compound	symmetry	case	theory	remark	result	experiment
Ga2C3N6	R-3c	-	r2SCAN meta-GGA	doubtful: it includes the strain energy of another functional's geometry	formation energy -0.10 eV per atom	-
NiZnAl4	I422	(100) surface, 15.1 Å film	r2SCAN meta-GGA	-	mean distance to the nearest neighbour 2.448 Å; distance between the film's outermost nuclei 13.61 Å; shortest distance between two atoms 2.359 Å	-
Ta3C2Si	P63/mmc	substitutional B impurity at the C site (B_C), 25% B doping	r2SCAN meta-GGA	-	density of states within about 0.4 eV of the Fermi level 0.358 states/eV per atom	-
ordered In0.2Al0.8Sb	P1	-	DFT (PBEsol)	-	lattice constant a 4.413 Å; lattice constant b 4.413 Å; lattice constant c 18.15 Å	-
Zn3Au2Cu7	P321	-	PET-OMAD-S (machine-learned potential)	-	transverse speed of sound in a polycrystal 1.800 km/s; elastic Debye temperature 257.9 K	-
CdI2-type MgI2	P-3m1	two-dimensional crystal, 4L	PBE+D3(BJ)	-	ionization potential 6.32 eV	-
AlGa2In3Sb6	P3m1	substitutional Mg impurity at the In site (Mg_In) (site 3 of 3), 1 of 9 replaced	r2SCAN meta-GGA	-	lattice constant a 4.474 Å; lattice constant c 22.13 Å; mean distance from the doped site to its 4 nearest neighbours 2.756 Å; change in volume per atom -0.635 %	-
hexagonal GeO2 (0001) surface	-	11.6 Å thick layer	HSEsol	-	electron affinity 4.66 eV	-
InGaS3	R3c	-	HSE06@PBE	-	calculated band gap 1.29 eV	InGaS3 (P61): band gap 2.73 eV (imaging spectroscopic ellipsometry)
CdSnCl6	-	neutral Cl-on-Sn antisite in a sheet, 32-atom cell, from the pure elements	DFT (PBE)	-	formation energy 7.80 eV	-
Cu2InGaO4	P-3m1	neutral In vacancy, 32-atom cell	revPBE+D3	-	calculated widest gap near the Fermi level 0.482 eV; calculated gap between filled and empty levels 0.000 eV	-
GeC7	P-43m	-	DFT-LDA	-	lattice constant a 3.818 Å	-
Zn2CdMg3O6	P3m1	substitutional Fe impurity at the Zn site (Fe_Zn) (site 2 of 2), 1 of 6 replaced	r2SCAN meta-GGA	doubtful	substitution energy 1.06 eV	-
NiAs-type CrTe	P63/mmc	(11-20) surface, 6.0 Å film	DFT (PBE)	-	net magnetic moment 1.94 μB per atom	-
HfMnCoNi	F-43m	-	DFT-LDA	-	density of states within about 0.4 eV of the Fermi level 0.930 states/eV per atom; spin polarisation near the Fermi level -23.12 %; largest spin moment on one atom 2.917 μB	-
WNb2CN2	P3m1	-	DFT (PBEsol)	-	density of states within about 0.4 eV of the Fermi level 0.178 states/eV per atom	-